DFT results

At the PET-OMat-S (machine-learned potential) level, AuPb₄Rh (space group I422, #97) ((001) plane strained biaxially by +1%) shows a strain energy of 1.264 meV per atom and an average in-plane normal stress (+ tensile, − compressive) of 0.804 GPa.
At the PBE level, Ti2VTa2C5 (space group R-3m) (-1.5% biaxial strain in the (0001) plane) shows a strain component in the direction normal to (0001) of 0.951 %.
At the PBE+U level, Ca₇MnO₁₂Pt₂ (space group R32, #155) shows a lattice parameter a of 9.375 Å and a cell length c of 11.21 Å.
At the PBEsol level, rhombohedral FeF3 (space group R-3c) (+1.12% shear strain between [11-20] and [1-100]) shows a calculated min. direct gap of 1.611 eV.
At the PBE level, In8P5As3 (space group Pm) shows an atomic volume of 28 Å³ per atom.
According to PBE, Mg₁₃Ni₄Pb₄Tm₂ (space group I4̄2m, #121) has an atomic volume of 22 Å³ per atom.
According to PBE, Co2PdPtCu4 (space group P4mm) (at 10 GPa) has an atomic volume of 12 Å³ per atom.
According to PBE, ordered Hf₀.₅Ti₀.₅O₂ (space group Cm, #8) (remark: doubtful) has an electron effective mass of 8.00 mₑ.
At the PBEsol level, CdTe₂ (space group Pa3̄, #205) shows a mass density of 6.762 g/cm³, a mean NN distance of 2.838 Å, a lattice parameter a of 7.121 Å and a mean first-shell distance ⟨R⟩ for the Te site of 2.765 Å.
According to PBE, B₂NbNi (space group Pnma, #62) has a maximum spin magnetic moment on a single atom of 0.000 μ_B.
According to PBEsol, M'-type LuO₄Ta ((001) plane strained biaxially by +1%) has an electron effective mass of 1.89 mₑ.
At the PBE level, GaN₃Sc₂ (space group Immm, #71) (with the lattice vectors of Sc₂InN₃) shows a calculated band gap of 0.9 eV.
At the MACE-MPA-0 (machine-learned potential) level, CN₂Nb₂V (space group P6̄m2, #187) shows a formation enthalpy of -0.7 eV atom⁻¹.
According to PBEsol, Br₆CdHgK₂ (space group P4/mmm, #123) (under 4.5 GPa) has a lattice parameter a of 5.262 Å, a cell length c of 10.59 Å, a mass density of 4.933 g/cm³, a mean NN distance of 2.836 Å and an average distance from the Br site to its 2 nearest neighbors of 2.636 Å.
According to PET-MAD-S 1.6 (machine-learned potential), a sheet of In2SeS (+2.4% biaxial strain in its plane) has a lowest zone-centre optic mode frequency (negative when imaginary) of 36.38 cm^-1.
According to PET-OMAD-S (machine-learned potential), Ba₃Mo₂O₇ (space group I4/mmm, #139) (remark: without LO-TO splitting) has a highest-frequency Γ mode without LO–TO splitting of 550 cm^-1.
According to PBEsol, ordered Mg₀.₄Zn₀.₆O (space group Imm2, #44) ((010) plane strained biaxially by +3%) (remark: doubtful) has a hole effective mass (harmonic mean over directions) of 0.729 mₑ.
At the r2SCAN level, Si₂Sr (space group P4₃32, #212) shows an atomic volume of 23 Å³ per atom. Measurements on it find a volume of 23.04 Å³/atom (diffraction).
At the LDA level, a free-standing 2D crystal of PtS₂Se₂Sn (uniaxial strain of +0.5% in the sheet plane, transverse to the shortest primitive vector) (remark: doubtful) shows a VBM depth below vacuum of 5.6 eV.
According to PBEsol, Nb2C (space group P-3m1) has a DOS near E_F (about ±0.2 eV) of 0.469 states/eV per atom.
According to optB88-vdW, PdS₂ (space group Pbca, #61) ((010) plane strained biaxially by -0.8%) (remark: doubtful) has a DOS near E_F (about ±0.4 eV) of 0.206 states/eV per atom.
At the PBE level, BaF₆Sn (space group R3̄, #148) ((0001) plane strained biaxially by -0.75%) (remark: doubtful) shows a hole effective mass (harmonic mean over directions) of 5.062 mₑ.
At the vdW-DF-cx level, rock-salt HfC (space group Fm-3m) shows an atomic volume of 12 Å³ per atom.
According to PBEsol+D3, CdI2-type I₂Mg (space group P3̄m1, #164) has an isotropic shear modulus μ (Hill approximation) of 12.94 GPa, a Hill-averaged Young's modulus of 32.37 GPa, a stiffness matrix element C11 of 56.22 GPa, a stiffness matrix element C12 of 15.78 GPa and a stiffness matrix element C13 of 8.92 GPa.
According to PBEsol, CGePbSn (space group P3m1, #156) has a formation enthalpy of 0.7 eV atom⁻¹.
At the RPBE level, AlO₆Sc₂Y (space group R3, #146) shows a calculated band gap of 4.4 eV.
At the PBE+D3(BJ) level, VPtSe4 (space group P2/m) (at 1 GPa) shows a lattice parameter a of 5.294 Å, a cell length b of 3.558 Å, a cell length c of 6.271 Å, a mass density of 7.900 g/cm³, a mean NN distance of 2.500 Å and an average distance from the V site to its 6 nearest neighbors of 2.503 Å.
At the CHGNet 0.3.0 (machine-learned potential) level, ZrTiO4 (space group I-4m2) (+1.5% uniaxial strain along [001]) shows an atomic volume of 13 Å³ per atom.
According to MACE-MPA-0 (machine-learned potential), Hf₂KLaO₆ (space group I4̄2m, #121) has a lowest zone-centre optic mode frequency (negative when imaginary) of -97.34 cm^-1.
According to r²SCAN+rVV10, WZrS3Se (space group P3m1) (-1.2% biaxial strain in the (0001) plane) has a calculated band gap of 0.0 eV.
According to rev-vdW-DF2, MgO₂Sn (space group Pm, #6) (with the lattice vectors of CdSnO₂) has a calculated min. direct gap of 1.751 eV.
According to LDA, Na3Cl2I (space group P-3m1) (+2.4% biaxial strain in the (0001) plane) has an atomic volume of 24 Å³ per atom.